Calculated properties

Task: estimate the r²SCAN+SOC result for tetragonal ZrNbGe₂Sb₂ (P4mm, tetragonal).
Answer: average volume per atom 20 Å³/atom

Task: estimate the DFT (PBEsol) result for tetragonal BaSrMoWO₈ (I4̄m2, tetragonal).
Answer: average volume per atom 18 Å³/atom

Q: What does r2SCAN meta-GGA give for tetragonal TaPd₂Al (P4/mmm, tetragonal) ((001) in-plane biaxial strain of -1%)?
A: The average volume per atom is 15 Å³/atom.

Task: estimate the r²SCAN+rVV10 result for ZrMoSe3Te (P3m1) (at 4 GPa).
Answer: average volume per atom 22 Å³/atom

Task: estimate the HSE06 hybrid DFT result for orthorhombic KRb₃Pd₂H₄ (Amm2, orthorhombic) (uniaxial strain ∥ [010]: -0.8%).
Answer: average volume per atom 23 Å³/atom

Task: estimate the r2SCAN meta-GGA result for AgCd2GaSeS3 (Cm).
Answer: average volume per atom 24 Å³/atom

Q: What does DFT (PBEsol) give for monoclinic AlGaP₂O₈ (C2, monoclinic)?
A: The average volume per atom is 15 Å³/atom.

Task: estimate the rSCAN result for orthorhombic ZrGeO₄ (Cmmm, orthorhombic).
Answer: average volume per atom 11 Å³/atom
Experiment gives ZrGeO4 (I41/a) a volume of 10.41 Å³/atom (diffraction).

Task: estimate the DFT (PBEsol) result for cubic LiNbIrGa (F4̄3m, cubic).
Answer: average volume per atom 14 Å³/atom

Task: estimate the SevenNet-0 (machine-learned potential) result for tetragonal In₃Sc₂Os (P4/mmm, tetragonal).
Answer: average volume per atom 22 Å³/atom

Q: What does DFT (PBEsol) give for WNi3Cu2 (P4/mmm)?
A: The average volume per atom is 12 Å³/atom.

Task: estimate the SevenNet-0 (machine-learned potential) result for rhombohedral Ti₃Mo₂Si₂C₇ (R3m, rhombohedral) ((0001) in-plane biaxial strain of -1.5%).
Answer: average volume per atom 12 Å³/atom

Q: What does optPBE-vdW give for tetragonal Cs₂Ca₂SbAs (P4mm, tetragonal)?
A: The average volume per atom is 41 Å³/atom.

Q: What does r²SCAN+D3(BJ)-ATM give for trigonal CsHgInBr₆ (P312, trigonal)?
A: The average volume per atom is 39 Å³/atom.

Task: estimate the HISS result for cubic Mn₂CoGe (F4̄3m, cubic) (remark: doubtful: the run may have ended in a false, metastable or unconverged electronic or spin state).
Answer: average volume per atom 13 Å³/atom

Task: estimate the r²SCAN+D3(BJ) result for Nb3MoS5Se3 (P3m1).
Answer: average volume per atom 20 Å³/atom